First-principles data

compound & space group & theory & theoretical bandgap [eV] & observed \\
\hline
NaLi2Rh3O6 & C2/m & HSE06 hybrid DFT & 3.21 & - \\
UMn2Li3Se6 & C2/m, no. 12 & HSE06 hybrid DFT & 1.14 & - \\
AuHf4SiC2 & P-6m2, no. 187 & r2SCAN meta-GGA & 0.00 & - \\
Tl2HgTe & R-3m, no. 166 & HSE06 hybrid DFT & 0.34 & - \\
K2ScPaTe4 & P2/m & HSE06 hybrid DFT & 0.00 & - \\
YAlO3 & Pmc21 & HSE06 hybrid DFT & 6.08 & - \\
MgZn3Te4 & I-42m & r²SCAN+rVV10 & 2.01 & MgZn3Te4 (alloy, F-43m): band gap 2.4 eV (UV-vis-NIR transmittance) \\
GaIrFeHf & F-43m, no. 216 & HSE06 hybrid DFT & 0.54 & - \\